Calculated properties

crystal; symmetry; case; experiment; functional; result
SrPd2Cd2; I4/mmm; -; -; r2SCAN+rVV10; "ρ_calc 7.58 g/cm3; cohesive energy per atom 3.11 eV/atom; N(EF) 0.343 per eV per atom"
CsCu2F6; I4_1/amd; -; -; PBE; formation energy from the elements -1.84 eV/atom
Na2BiSb; P2_1/c; -; -; r2SCAN+rVV10; computed band gap Eg 0.46 eV
Ta4CN3; P6_3/mmc; -; -; r²SCAN; magnetic moment per atom 0.00 μ_B/atom
LuCu3Fe4O12; Im-3; -; -; r2SCAN+U; computed band gap Eg 0.36 eV
Zr4Ni4Si7; I4/mmm; -; -; r²SCAN; average volume per atom 14.2 A^3/atom
ScOCl; Pmmn; -; -; HSE06; computed minimum vertical gap between the valence and conduction bands 5.99 eV
RbAl(SO4)2; P-3m1; -; -; r²SCAN; "ρ_calc 2.93 g/cm3; energy relative to competing phases 36 meV atom⁻¹; cohesive energy per atom 4.75 eV/atom"
RbInS2; I-4m2; -; -; HSE06 under pressure (with r2SCAN's cells and pressures); "volume deformation potential aV of the HSE06 gap -3.71 eV; HSE06 minimum direct gap deformation potential dE_g^dir/d ln V -3.59 eV"
RbAuCl2; P4/mmm; -; -; r2SCAN+rVV10; "ρ_calc 4.52 g/cm3; cohesive energy per atom 3.09 eV/atom"
RbHoF4; P6/mmm; -; -; r2SCAN+rVV10; "G 22 GPa; Young's modulus 57 GPa"
In3Ta5O17; P-1; -; -; r²SCAN; average volume per atom 12.1 A^3/atom
LiSc4Sn3; P-6c2; -; -; PBE; magnetic moment per atom 0.00 μ_B/atom
TeSe2; P-3m1; -; -; vdW-DF-cx; "ρ_calc 6.02 g/cm3; energy relative to competing phases -17 meV atom⁻¹; N(EF) 0.01 per eV per atom"
UAsTe; I4/mmm; -; saturation moment per atom = 0.43 μB (magnetization); r²SCAN; magnetic moment per atom 0.00 μ_B/atom
BaGa2Se4; Cccm; -; -; r²SCAN; magnetic moment per atom 0.00 μ_B/atom
Th3Ni3Sb4; I-43d; -; -; r²SCAN; computed band gap Eg 0.87 eV
ThPb; P2_13; -; -; PBE; computed band gap Eg 0.00 eV
Au2Ga; Cmc2_1; -; volume = 16.81 Å³/atom (diffraction); r²SCAN; average volume per atom 17.2 A^3/atom
K4Li2Y3H11; I4mm; -; -; PBE; "ρ_calc 2.16 g/cm3; energy relative to competing phases 37 meV atom⁻¹; cohesive energy per atom 2.64 eV/atom; N(EF) 0.12 per eV per atom"
Sc(SO4)Br; Pnma; -; -; G0W0 with the Bethe-Salpeter equation (from r2SCAN); "computed optical energy gap from BSE on top of G0W0 5.25 eV; energy of the lowest-lying direct excitonic state at the G₀W₀+BSE level 5.26 eV; computed excitonic binding energy entering the optical bandgap 1.38 eV"
CrTh2ReN6; Fm-3m; -; -; r²SCAN; magnetic moment per atom 0.00 μ_B/atom
layered LiCrO2; R-3m; double counting: following, kelvin: 600; -; PBEsol+DMFT at 600 K, paramagnetic; "computed paramagnetic-phase band gap from dynamical mean-field theory 2.9 eV; largest long-time local moment (z component, paramagnetic DMFT) 2.9 μB; largest equal-time local moment ⟨m_z²⟩^(1/2) from dynamical mean-field theory (DMFT) 3.04 μB"
BaTiS3; Cc; -; -; r2SCAN+rVV10; formation energy from the elements -1.98 eV/atom
CsCuCl2; P1; -; -; r2SCAN+rVV10; computed minimum vertical gap between the valence and conduction bands 2.05 eV
Fr2Sr2BiAs; P21/m; -; -; HSE06; computed minimum vertical gap between the valence and conduction bands 1.49 eV
dolomite-type MgCd(CO3)2; R-3; -; -; HSE06; computed band gap Eg 5.62 eV
SrHgS2; R-3m; -; -; HSE06; computed band gap Eg 1.90 eV
Rb2U2O7; C2/m; -; -; r²SCAN; "ρ_calc 6.13 g/cm3; cohesive energy per atom 5.96 eV/atom"
RbIF4; I4/mcm; -; -; r²SCAN; formation energy from the elements -2.04 eV/atom
CsVSe2; P-1; -; -; r²SCAN; magnetic moment per atom 0.00 μ_B/atom
CaAuSb; P6_3/mmc; -; -; r²SCAN; "ρ_calc 7.74 g/cm3; energy relative to competing phases 7 meV atom⁻¹; N(EF) 0.04 per eV per atom"